Computed values

DFT-PBE predicts that orthorhombic As2GaIn2P (space group Imm2, No. 44) has a mean In–neighbor distance (4 nearest neighbors) of 2.639 angstrom.
DFT-PBEsol predicts that Zr substituting for Nb in HfNbC2 (space group R-3m) (1 in 7) has a substitution energy E_sub of -0.5 eV.
DFT-PBEsol predicts that N substituting for O (next to 2 Sc) in ScPb2NbO6 (space group Amm2) (16.7% N) has a net spin magnetic moment per cell of 0.945 μ_B and a largest local magnetic moment (spin contribution) of 0.476 μ_B.
DFT-PBEsol gives a (11-20)-oriented surface of rhombohedral NiSi4Ti (space group R-3m, No. 166) (5.5 Å film) a mean nearest-neighbour distance of 2.324 angstrom, a distance between the top and bottom atomic planes of the slab of 3.767 angstrom and a smallest interatomic separation of 2.254 angstrom.
DFT-PBEsol predicts that a neutral Ni vacancy in PtNi2 (space group Immm) (27-atom cell, Pt-rich) has a defect formation energy of 1.4 eV.
DFT (LDA) predicts that fcc nickel has a density of states within about 0.2 eV of the Fermi energy of 1.828 states/eV per atom, an avg. Fermi velocity vF of 2.618 10⁵ m/s, a spin polarization ratio near the Fermi energy of -79.09 % and a largest local magnetic moment (spin contribution) of 0.571 μ_B. As measured, Ni (Fm-3m) has an ordered moment of 0.62 μB (for Ni, neutron scattering).
MACE-MPA-0 (machine-learned potential) predicts that substitutional Cu on the Fe site (Cu_Fe) in orthorhombic CoFePd2 (space group Pmmm, No. 47) (1 in 8) has a substitution energy E_sub of 0.0 eV.
DFT-PBEsol gives YScAl2N4 (space group Pmmm) (remark: doubtful: the cell and its end members may not have kept one structure) an alloy formation enthalpy from the Pmmm parent compounds YSc3N4 and YAl3N4 of 141.0 meV atom⁻¹.
PBE+D3 gives orthorhombic AlAsGaIn2Sb3 (space group Amm2, No. 38) (remark: doubtful: it includes the strain energy of another functional's geometry) an E_form of -0.2 eV per atom.
DFT-PBEsol gives tetragonal Ag2CoSn (space group P4/nmm, No. 129) an E_form of 0.1 eV per atom.
LAK gives orthorhombic Pb3SSe2SnTe (space group Pmmm, No. 47) (remark: doubtful: the cell and its end members may not have kept one structure) an alloy formation enthalpy from the Pmmm parent compounds Pb4SSe2Te and Sn4SSe2Te of -2.806 meV atom⁻¹.
HSE06@PBE gives a 2D sheet of hexagonal ordered In0.5Ga0.5Se (space group P63mc, No. 186) (2 layers) (remark: doubtful) an electron affinity of 4.1 eV.
DFT-PBEsol gives a (10-10)-oriented surface of hcp yttrium (9.3 Å film) a mean nearest-neighbour distance of 3.414 angstrom, a distance between the top and bottom atomic planes of the slab of 7.105 angstrom and a smallest interatomic separation of 3.379 angstrom.
DFT-PBE predicts that a neutral N vacancy in ZrHfCN (space group P4/mmm) (32-atom cell, from the pure elements) (remark: doubtful: it includes the strain energy of another functional's geometry) has a defect formation energy of 3.6 eV.
PBE+D3(BJ) predicts that monoclinic ordered Sb2S1.5Te1.5 (space group Cm, No. 8) has a cell volume per atom of 28 Å³/atom.
PET-OMAD-S+D3(BJ) (machine-learned potential) gives monoclinic ordered Cs0.5K1.5Se3 (space group Cm, No. 8) a cell volume per atom of 29 Å³/atom.
vdW-DF2 gives the (001) surface of karrooite (MgTi2O5) (space group Cmcm) (15.2 Å film) an electron affinity of 4.1 eV.
PET-MAD-S 1.6 (machine-learned potential) gives the (010) surface of Nb2WMo (space group Cmmm) (4.5 Å film) a specific surface energy of 2.7 J m⁻².
DFT-PBEsol gives a neutral Mg vacancy (site 1 of 2) in Mg2GeSiO6 (space group R3) (40-atom cell) a mean radial displacement of the defect's first coordination shell (positive outward) of 0.077 angstrom and a largest host-atom relaxation distance of 0.128 angstrom.
DFT-r2SCAN predicts that substitutional Ga on the Si site (Ga_Si) (9-fold site) in hexagonal HfReSi (space group P-62m, No. 189) (11.1% Ga) has a density of states within about 0.4 eV of the Fermi energy of 0.332 states/eV per atom.
DFT-PBE gives Cu2InAl3 (space group Fmm2) a density of states within about 0.4 eV of the Fermi energy of 0.338 states/eV per atom.
DFT-PBEsol gives a (100)-oriented surface of tetragonal CGe2Si3 (space group I-4m2, No. 119) (5.5 Å film, hydrogen-capped) an E_vac − E_VBM of 4.1 eV.
DFT-PBEsol predicts that SnGe2SiO8 (space group Cmm2) has a B0 of 233 GPa.
DFT-r2SCAN predicts that substitutional Bi on the Cd site (Bi_Cd) in rhombohedral AsCdCs4P (space group R3m, No. 160) (1 in 4) has a net spin magnetic moment per cell of 1 μ_B and a largest local magnetic moment (spin contribution) of 0.239 μ_B.
DFT-PBE gives a (11-20)-oriented surface of trigonal CdSSeZn (space group P3m1, No. 156) (4.1 Å film) a mean nearest-neighbour distance of 2.363 angstrom, a distance between the top and bottom atomic planes of the slab of 2.812 angstrom and a smallest interatomic separation of 2.273 angstrom.
DFT-PBEsol predicts that the (010) surface of LaYO3 (space group C2/m) (7.6 Å film) has a mean nearest-neighbour distance of 2.218 angstrom, a distance between the top and bottom atomic planes of the slab of 5.939 angstrom and a smallest interatomic separation of 2.099 angstrom.
HSE06@PBE gives triclinic AsH2O10PZn4 (space group P1, No. 1) a calculated energy gap of 4.8 eV.
r2SCAN+D3(BJ) gives a 2D sheet of tetragonal MgO4Sn3 (space group I4mm, No. 107) (1 layer) (remark: doubtful) an electron affinity of 2.7 eV.
DFT-r2SCAN predicts that a (100)-oriented surface of rutile stannic oxide (9.7 Å film) has an electron affinity of 6.5 eV. Measurements on SnO2 (P42/mnm) find an electron affinity of 4.8 eV.
DFT-PBE gives a (110)-oriented surface of zinc blende ZnO (9.8 Å film) an electron affinity of 4.8 eV. As measured, ZnO (P63mc) has an electron affinity of 4.2 eV.
PET-OMat-S (machine-learned potential) gives tetragonal Te8WZr (space group P422, No. 89) a cell volume per atom of 30 Å³/atom.
DFT-PBEsol predicts that tetragonal Au2KNa5O2 (space group I4/mmm, No. 139) has a theoretical density of 4.749 g/cm³, a mean nearest-neighbour distance of 2.503 angstrom, a lattice parameter a of 6.449 angstrom, a cell parameter along the c axis of 9.753 angstrom, a mean K–neighbor distance (2 nearest neighbors) of 2.584 angstrom and a mean Na–neighbor distance (2 nearest neighbors) of 2.286 angstrom.